First-principles data

Ga4TeSeS2 (space group P3m1), +1.6% biaxial strain in the (0001) plane, other dimensions held | PBE+D3(BJ) | energy relative to the unstrained cell: 4.038 meV/atom | mean in-plane stress, positive in tension: 1.734 GPa
Fe2Pt3Ni3 intermetallic (space group Pmm2), +1.6% (001) biaxial strain | DFT-PBEsol | volume: 12.8 Å³ per atom
Mg2AsCl (space group R3m), -3% (0001) biaxial strain | hybrid DFT (HSE06) | theoretical smallest direct gap: 0.532 eV
PtCu3 intermetallic (space group Pmmm) | DFT-PBE | formation energy: -0.10 eV per atom; vs experiment: PtCu3 (Pm-3m): formation enthalpy -43.2 kJ/mol
potassium copper iodide KCuI3 (space group P63/mmc) | SevenNet-l3i5 (machine-learned potential) | volume: 36.0 Å³ per atom
Al2AsSb (space group P3m1) | r2SCAN+D4 | volume: 25.8 Å³ per atom
Al6N3P2As (space group P3m1) | DFT (r2SCAN) | volume: 15.3 Å³ per atom
BaAl2HfO6 (space group Imm2) | MACE-MPA-0 (machine-learned potential) | formation energy: -3.07 eV per atom
MgS (magnesium sulfide) (space group P63mc) | DFT (LDA) | electron effective mass: 0.25 electron masses
lead magnesium tin sulfide Pb3MgSnS5 (space group I4mm) | PET-MAD-S 1.6 (machine-learned potential) | volume: 25.2 Å³ per atom
Mg2SnSiAs4 (space group C2) | revTPSS | electron effective mass: 0.10 electron masses
L10 NiFe (space group P4/mmm), +0.75% uniaxial strain parallel to [001] | CHGNet 0.3.0 (machine-learned potential) | energy relative to the unstrained cell: 0.099 meV/atom | uniaxial stress, positive in tension: 0.363 GPa
GaSb (gallium antimonide) (space group Immm) | PET-MAD-S 1.6 (machine-learned potential) | shear modulus (Hill average): 25.02 GPa | Young's modulus (Hill average): 65.70 GPa | energy relative to the zinc blende structure: 323.8 meV/atom; vs experiment: GaSb (F-43m): shear modulus 34.2 GPa (isotropic average of measured elastic constants); GaSb (cubic, F-43m): Young's modulus 76 GPa (298 K)
Al4PAs3 (space group P3m1) | GFN1-xTB (tight binding) | lowest optical phonon at the zone centre (negative if imaginary): 40.38 cm⁻¹
SiC (silicon carbide) (space group P-6m2), ε_biax = +3.6% in the (0001) plane, all other strains zero | DFT (LDA) | theoretical band gap: 1.07 eV; vs experiment: unstrained SiC (hexagonal, P63mc): band gap 3.26 eV
lanthanum zirconate pyrochlore, +4.5% uniaxial strain parallel to [001] | hybrid DFT (HSE06) | theoretical band gap: 5.44 eV